At the SevenNet-0+D3(BJ) (machine-learned potential) level, Ga$_{3}$AlB$_{2}$P$_{6}$ in Pm, #6 shows a longitudinal speed of sound in a polycrystal of 6.198 km/s, a transverse speed of sound in a polycrystal of 3.064 km/s and an elastic Debye temperature of 399.6 K.

According to rigid-ion Morse (force field), cubic perovskite ZrBaO$_{3}$ has a longitudinal speed of sound in a polycrystal of 7.170 km/s, a transverse speed of sound in a polycrystal of 4.096 km/s and an elastic Debye temperature of 552.2 K. As measured, it has a Debye temperature of 544 K (from elastic constants, ultrasonic pulse echo).

According to GGA-PBE, rock-salt CdSe has a longitudinal speed of sound in a polycrystal of 3.808 km/s, a transverse speed of sound in a polycrystal of 2.014 km/s and an elastic Debye temperature of 233.4 K. Measurements on CdSe (P63mc) find a longitudinal speed of sound of 3.86 km/s (300 K), a transverse speed of sound of 1.622 km/s (polycrystal, 295 K, ultrasonic pulse-echo) and a Debye temperature of 181 K.

At the GGA-PBE level, CsSrF3 in Pm-3m shows a longitudinal speed of sound in a polycrystal of 3.972 km/s, a transverse speed of sound in a polycrystal of 2.175 km/s and an elastic Debye temperature of 255.6 K.

According to PET-OMat-S (machine-learned potential), GaSb has a longitudinal speed of sound in a polycrystal of 4.029 km/s, a transverse speed of sound in a polycrystal of 2.392 km/s and an elastic Debye temperature of 253.8 K. Measurements on it find a longitudinal speed of sound of 4.3 km/s, a transverse speed of sound of 2.52 km/s and a Debye temperature of 269 K (cubic, 300 K).

According to GGA-PBEsol, HgZnCd$_{2}$Te$_{4}$ in Cm, #8 has a longitudinal speed of sound in a polycrystal of 3.181 km/s, a transverse speed of sound in a polycrystal of 1.580 km/s and an elastic Debye temperature of 165.3 K.

According to GGA-PBEsol, RbCsBrI in I4/mmm, #139 has a longitudinal speed of sound in a polycrystal of 2.363 km/s, a transverse speed of sound in a polycrystal of 1.311 km/s and an elastic Debye temperature of 127.1 K.

According to GGA-PBEsol, NbLi$_{3}$Te$_{3}$S in R3m, #160 has a longitudinal speed of sound in a polycrystal of 2.130 km/s, a transverse speed of sound in a polycrystal of 1.147 km/s and an elastic Debye temperature of 119.7 K.

According to GGA-PBEsol, MnAuZn2 in P4/mmm has a longitudinal speed of sound in a polycrystal of 4.197 km/s, a transverse speed of sound in a polycrystal of 2.019 km/s and an elastic Debye temperature of 279.5 K.

At the SevenNet-0 (machine-learned potential) level, Al$_{2}$In$_{3}$AsP$_{4}$ in Cm, #8 shows a longitudinal speed of sound in a polycrystal of 5.041 km/s, a transverse speed of sound in a polycrystal of 2.682 km/s and an elastic Debye temperature of 307.3 K.

According to GGA-PBEsol, Ga$_{2}$TlNaTe$_{4}$ in I422, #97 has a longitudinal speed of sound in a polycrystal of 2.750 km/s, a transverse speed of sound in a polycrystal of 1.570 km/s and an elastic Debye temperature of 170.1 K.

At the BLYP level, ZnLiP in F$\bar{4}$3m, #216 shows a longitudinal speed of sound in a polycrystal of 5.778 km/s, a transverse speed of sound in a polycrystal of 3.608 km/s and an elastic Debye temperature of 462.6 K.

At the GGA-PBEsol level, Pd shows a longitudinal speed of sound in a polycrystal of 4.741 km/s, a transverse speed of sound in a polycrystal of 2.053 km/s and an elastic Debye temperature of 283.0 K. When it is measured, the longitudinal speed of sound is 4.68 km/s (polycrystal), the transverse speed of sound is 1900 m/s (fcc) and the Debye temperature is 274 K (low-temperature value).

At the PET-OMat-S (machine-learned potential) level, Ga$_{5}$AlIn$_{2}$As$_{8}$ in Cm, #8 shows a longitudinal speed of sound in a polycrystal of 4.513 km/s, a transverse speed of sound in a polycrystal of 2.559 km/s and an elastic Debye temperature of 288.8 K.

According to revPBE, rock-salt NaF in Fm-3m has a longitudinal speed of sound in a polycrystal of 5.382 km/s, a transverse speed of sound in a polycrystal of 3.215 km/s and an elastic Debye temperature of 440.4 K. In experiments on it, the longitudinal speed of sound is 5.66 km/s (cubic, single crystal, 298 K), the transverse speed of sound is 3.323 km/s (NaCl structure, polycrystal, derived from elastic constants and density, VRH average) and the Debye temperature is 491 K.

At the PBE+D3(BJ) level, CsCl in Pm$\bar{3}$m, #221 shows a longitudinal speed of sound in a polycrystal of 2.793 km/s, a transverse speed of sound in a polycrystal of 1.612 km/s and an elastic Debye temperature of 161.4 K. In experiments on CsCl (Pm-3m), the longitudinal speed of sound is 2.809 km/s (CsCl type, 298 K, Hill average from single-crystal constants, ultrasonic pulse), the transverse speed of sound is 1.576 km/s (CsCl type, 293 K, Hill average from single-crystal constants, ultrasonic pulse) and the Debye temperature is 160.5 K (CsCl type, 298 K, from elastic constants, Hill average from single-crystal constants).

At the GGA-PBE level, Si shows a longitudinal speed of sound in a polycrystal of 8.686 km/s, a transverse speed of sound in a polycrystal of 5.228 km/s and an elastic Debye temperature of 628.7 K. In experiments on it, the longitudinal speed of sound is 8.97 km/s, the transverse speed of sound is 5.84 km/s (approximate, anisotropic) and the Debye temperature is 630 K (approximate value).

At the GGA-PBE level, AlN in Fm$\bar{3}$m, #225 shows a longitudinal speed of sound in a polycrystal of 11.54 km/s, a transverse speed of sound in a polycrystal of 7.286 km/s and an elastic Debye temperature of 1171 K. In experiments on AlN (P63mc), the longitudinal speed of sound is 10400 m/s (single crystal, thickness extensional mode). In experiments on AlN (wurtzite, P63mc), the transverse speed of sound is 6333 m/s, or 6.333 km/s and the Debye temperature is 950 K (0 K, calorimetric).

According to PET-MAD-S 1.6 (machine-learned potential), InGaAlBSb4 in Cm has a longitudinal speed of sound in a polycrystal of 4.228 km/s, a transverse speed of sound in a polycrystal of 2.410 km/s and an elastic Debye temperature of 264.1 K.

At the PET-MAD-S 1.6 (machine-learned potential) level, Ga$_{3}$In$_{2}$As$_{2}$N$_{3}$ in C2, #5 shows a longitudinal speed of sound in a polycrystal of 5.419 km/s, a transverse speed of sound in a polycrystal of 2.995 km/s and an elastic Debye temperature of 386.6 K.

According to GGA-PBEsol, YNaSeS in Cm, #8 has a longitudinal speed of sound in a polycrystal of 4.583 km/s, a transverse speed of sound in a polycrystal of 2.704 km/s and an elastic Debye temperature of 311.4 K.

At the GGA-PBEsol level, ordered GaP$_{0.4}$As$_{0.6}$ in Imm2, #44 shows a longitudinal speed of sound in a polycrystal of 5.315 km/s, a transverse speed of sound in a polycrystal of 3.106 km/s and an elastic Debye temperature of 368.2 K.

At the GFN1-xTB (tight binding) level, zinc-blende GaP in F-43m shows a longitudinal speed of sound in a polycrystal of 5.655 km/s, a transverse speed of sound in a polycrystal of 3.159 km/s and an elastic Debye temperature of 370.7 K. In experiments on it, the longitudinal speed of sound is 6.32 km/s (298 K), the transverse speed of sound is 3.75 km/s and the Debye temperature is 456 K (zincblende).

According to BLYP+D4, SrBiSbO6 in P312 has a longitudinal speed of sound in a polycrystal of 4.780 km/s, a transverse speed of sound in a polycrystal of 2.615 km/s and an elastic Debye temperature of 348.7 K.